Simulation summary

| formula | symmetry | system | method | remark | theoretical direct band gap [eV] | expt. |
|---|---|---|---|---|---|---|
| (110) B1 PbSe surface | - | 10.8-Å-thick slab | revPBE | doubtful: the gap is so narrow that the bands may be crossed or inverted | 0.070 | bulk PbSe (rocksalt, Fm-3m): smallest direct gap 0.29 eV (300 K) |
| SnGeO4 | P-421m | (001) surface, 18.3 Å film | PBE+D3(BJ) | doubtful: the gap is so narrow that the bands may be crossed or inverted | 0.056 | - |
| WO2 | R3m | - | DFT-r2SCAN | - | 1.647 | - |
| (001) tetragonal In2MoO6 surface | P4_2/mnm | 19.3-Å-thick slab | PBEsol0 | - | 3.091 | - |
| (010) monoclinic Cs2O6BrCl surface | Cm | 6.4-Å-thick slab | PBE+D4 | - | 4.353 | - |
| wurtzite ZnTe | - | - | GLLB-SC | - | 1.787 | ZnTe (P63mc): band gap 2.3 eV (nanostructure, micro-photoluminescence of single nanowires at room temperature) |
| β-TaNO | P2_1/c | - | HSE06@PBE | - | 3.533 | smallest direct gap 2.67 eV (powder, optical) |
| monoclinic SnSiS2Se2 | Pm | isolated sheet, 1L | PBE+D3(BJ) | - | 0.698 | - |
| 1T-SnSe2 | - | isolated sheet, 2 layers thick | PBE+D3(BJ) | - | 0.912 | bulk SnSe2 (CdI2 type, P-3m1): smallest direct gap 1.97 eV (single crystal, 77 K, allowed direct transitions, optical absorption edge) |
| (11-20) trigonal MgCd2ZnS4 surface | P3m1 | 6.0-Å-thick slab | HSE06@PBE | - | 3.396 | - |
| (100) orthorhombic Ga2AlP3 surface | Imm2 | 7.7-Å-thick slab | HSE06@PBE | - | 2.255 | - |
| demicheleite-(I) (BiSI) | - | (010)-oriented surface, 8.4-Å-thick slab | PBE0@PBE | - | 3.771 | bulk BiSI (Pnma): smallest direct gap 1.63 eV (room-temperature photoluminescence peak) |
| (11-20) rhombohedral AgScS2 surface | R3m | 5.6-Å-thick slab | DFT-HSE06 | - | 2.861 | - |
| (11-20) rhombohedral Ga5PAs4 surface | R3m | 8.1-Å-thick slab | HSE06+D3(BJ) | - | 2.012 | bulk Ga5PAs4 (alloy, F-43m): band gap 1.62 eV (300 K) |
| (100) monoclinic Ge3Si surface | C2/m | H-terminated 13.0 Å slab | DFT-r2SCAN | - | 1.003 | - |
| (001) monoclinic HfTiO4 surface | P2/c | 10.3-Å-thick slab | HSEsol | - | 3.755 | - |